Simulation summary

Crystal & Space group & Method & Volume per atom [A^3/atom] & observed \\
\hline
NaH3Se2O6 & P21/c & r2SCAN & 12.0 & - \\
Ag2Se & P2_12_12_1, #19 & r2SCAN & 20.1 & volume = 19.86 Å³/atom (290 K, diffraction) \\
Li5Ni3N3 & P-62m, #189 & r2SCAN & 11.4 & - \\
LaYCu2O2Se2 & P4mm, #99 & r2SCAN & 17.3 & - \\
UB4O8 & C2/c & r2SCAN+U & 8.6 & - \\
Mg2Cd2TeSe3 & C2, #5 & r2SCAN+rVV10 & 28.7 & - \\
Pd(SO4)2 & C2/m & r2SCAN+rVV10 & 12.7 & - \\
β-YF3-type YbF3 & - & r2SCAN & 11.8 & volume = 11.68 Å³/atom (diffraction) \\